{"formula": "Cs3NaSe4", "sg": "Immm", "xc": "PBEsol", "hole mass (harmonic mean over directions) [m_e]": 0.989}
{"formula": "Al3CuNi2", "sg": "P3m1", "case": "cell parameters taken from Ni2AgAl3", "xc": "r²SCAN", "mean distance to the nearest neighbour [Å]": 2.508, "mean distance from the Cu site to its 12 nearest neighbours [Å]": 2.703}
{"formula": "CdPb5Se3Te3", "sg": "P3m1", "case": "(11-20) biaxial strain, ε∥ = -4.5%, ε⊥ = 0", "xc": "PET-MAD-S 1.6 (machine-learned potential)", "energy relative to the unstrained cell [meV/atom]": 44.23, "mean in-plane stress, positive in tension [GPa]": -5.689}
{"formula": "Fe13Ge3", "sg": "Pm-3m", "case": "+1.5% uniaxial strain along [110]", "xc": "HSEsol", "magnetic moment [μB per atom]": 2.28}
{"formula": "Mg2MnIBr5", "sg": "Cm", "case": "spins alternating (110) planes", "xc": "MS0", "remark": "doubtful: it includes the strain energy of another functional's geometry", "energy relative to the ferromagnetic start [meV per Mn atom]": -2.41}
{"formula": "C10H10Au2Cl2N2S2", "sg": "P-1", "xc": "B1WC", "computed smallest direct gap [eV]": 3.221}
{"formula": "KIn2TiCl6", "sg": "R3", "xc": "WC", "density of states within about 0.2 eV of the Fermi level [states/eV per atom]": 0.696, "spin polarisation near the Fermi level [%]": 100, "largest spin moment on one atom [μB]": 0.951}
{"formula": "Mg3Pd4Ga2", "sg": "P-3m1", "xc": "r²SCAN-L", "volume [Å³ per atom]": 15.6}
{"formula": "NiTi7", "sg": "Im-3m", "xc": "BEEF-vdW", "volume [Å³ per atom]": 16.2}
{"formula": "Rh3MnO8", "sg": "R-3m", "xc": "LDA", "density of states within about 0.4 eV of the Fermi level [states/eV per atom]": 0.734, "spin polarisation near the Fermi level [%]": 8.34, "largest spin moment on one atom [μB]": 2.349}
{"formula": "GaCoMoC", "sg": "P-6m2", "xc": "HISS", "computed band gap [eV]": 0.00}
{"formula": "AlAuGeSe4", "sg": "I-4", "xc": "PET-OMAD-S (machine-learned potential)", "volume [Å³ per atom]": 24.0}
{"formula": "Cu4LiCo7", "sg": "Pmm2", "xc": "SevenNet-0 (machine-learned potential)", "lowest optical phonon at the zone centre (negative if imaginary) [cm⁻¹]": 66.73}
{"formula": "Rb4PtAs2", "sg": "R-3m", "case": "at 4.5 GPa", "xc": "r²SCAN", "volume [Å³ per atom]": 33.3}
{"formula": "Cr4Al23", "sg": "P63/mmc", "xc": "SevenNet-0 (machine-learned potential)", "volume [Å³ per atom]": 15.7}
{"formula": "Ti2BiSb3", "sg": "Fmm2", "xc": "WC", "density of states within about 0.2 eV of the Fermi level [states/eV per atom]": 0.373}
{"formula": "RuTiBa2O6", "sg": "P4/mmm", "xc": "PBEsol", "lowest optical phonon at the zone centre (negative if imaginary) [cm⁻¹]": 66.55}
{"formula": "LiCo2Si", "sg": "Fm-3m", "xc": "LDA", "density of states within about 0.2 eV of the Fermi level [states/eV per atom]": 0.576, "mean Fermi velocity [10⁵ m/s]": 3.857, "shear modulus (Hill average) [GPa]": 133.5, "Young's modulus (Hill average) [GPa]": 329.6, "elastic constant C11 [GPa]": 359.3, "elastic constant C12 [GPa]": 130.5}
{"formula": "Al3MnY3SiGe", "sg": "P-6", "case": "alternating spin-up and spin-down (10-11) planes", "xc": "PBEsol", "magnetic moment [μB per atom]": 0.00}
{"formula": "AlCu4Sc5", "sg": "P4/mmm", "case": "ε = +4.5% along [100], all other strain components zero", "xc": "HSE06", "computed band gap [eV]": 0.00}
{"formula": "1T-vanadium diselenide", "sg": "P-3m1", "case": "P = 1 GPa", "xc": "LDA", "density of states within about 0.2 eV of the Fermi level [states/eV per atom]": 0.805, "mean Fermi velocity [10⁵ m/s]": 2.805, "spin polarisation near the Fermi level [%]": 0.21, "largest spin moment on one atom [μB]": 0.360}
{"formula": "Ga2Cu2ZrHf", "sg": "P-6m2", "case": "+1% [0001] uniaxial strain", "xc": "r²SCAN", "volume [Å³ per atom]": 16.3}
{"formula": "copper cadmium tin sulfide (Cu2CdSnS4)", "sg": "Pmm2", "case": "cell parameters taken from Cu2CdSnSe4", "xc": "r²SCAN", "reflectance at 589 nm [%]": 18.69, "refractive index at 589 nm": 2.216, "extinction coefficient at 589 nm": 0.748, "refractive index at 193 nm": 2.040, "extinction coefficient at 193 nm": 1.544}
{"formula": "Ti2Se3", "sg": "R-3m", "case": "+1% [11-20] uniaxial strain", "xc": "optB88-vdW", "volume [Å³ per atom]": 21.1}
{"formula": "YLiO2", "sg": "P4/nmm", "xc": "r²SCAN", "volume [Å³ per atom]": 12.3, "observed": "YLiO2 (P21/c): volume 12.87 Å³/atom (diffraction)"}
{"formula": "NaCuBrI", "sg": "P3m1", "xc": "PET-OMat-S (machine-learned potential)", "volume [Å³ per atom]": 31.7}
{"formula": "UNa2F8", "sg": "I4/mmm", "case": "biaxially strained by +3.6% in the (001) plane", "xc": "r²SCAN", "volume [Å³ per atom]": 15.2}
{"formula": "SnAuSb", "sg": "F-43m", "xc": "PBEsol", "mean Fermi velocity [10⁵ m/s]": 6.958}
{"formula": "In6ZnBa", "sg": "P4/mmm", "xc": "r²SCAN", "density of states within about 0.2 eV of the Fermi level [states/eV per atom]": 0.290}
{"formula": "Bi6CaSr", "sg": "Amm2", "xc": "PBEsol", "density [g/cm³]": 9.447, "mean distance to the nearest neighbour [Å]": 3.437, "lattice constant a [Å]": 10.03, "lattice constant b [Å]": 6.973, "lattice constant c [Å]": 20.84}
{"formula": "C12H8Br2AuN4", "sg": "P-1", "xc": "LDA", "volume [Å³ per atom]": 11.2}
{"formula": "In2CoSiO6", "sg": "R3", "xc": "r²SCAN", "magnetic moment [μB per atom]": 0.30}